[DFT-PBE] Sb₂SSeTe, nanosheet, both in-plane lattice constants changed by +3%: strain energy E_s = 13.21 meV atom⁻¹, avg. in-plane σ_2D (tension > 0) = 2.326 N/m
[GW (G0W0@PBE)] rutile titania: calculated bandgap energy = 3.09 eV [observed: band gap 3.1 eV (rutile, nominal reported gap)]
[DFT-PBEsol] CdZnSeTe (R3m): E_form = -0.49 eV/atom
[EAM (force field)] AlPtMo₆ (Pm-3, No. 200), uniaxial [111] strain of +0.75%: average volume per atom = 16.3 Å³ per atom
[DFT-PBE] wurtzite zinc(II) sulfide: average volume per atom = 20.6 Å³ per atom [observed: volume 19.81 Å³/atom (diffraction)]
[PBE+D3(BJ)] PtTe2 (P-3m1): DOS within ~0.2 eV of E_F = 0.439 states/eV per atom, Hill shear modulus = 42.59 GPa, Hill-averaged Young's modulus = 106.8 GPa, C11 = 165.8 GPa, C12 = 53.43 GPa, C13 = 45.89 GPa
[rSCAN] CSi₂ (Imma, No. 74), P = 3 GPa: DOS within ~0.2 eV of E_F = 0.257 states/eV per atom
[DFT-PBEsol] MgCd2O3 (P-3m1), +1% biaxial strain in the (0001) plane: calculated bandgap energy = 0.55 eV